* hcp Ta: r2SCAN volume 18.5 Å³/atom; vs expt.: Ta (P-421m): volume = 18.44 Å³/atom (295 K, diffraction)
* Ge2As2Te5 [P-3m1]: rev-vdW-DF2 volume 27.6 Å³/atom
* ZnSiTe$_3$, two-dimensional (2D) nanosheet: r2SCAN (remark: doubtful) work function 5.03 eV
* TaMo2Si6 [C222]: PET-OMat-S (machine-learned potential) shear modulus (Hill average) 132.5 GPa, Young's modulus (Hill average) 323.9 GPa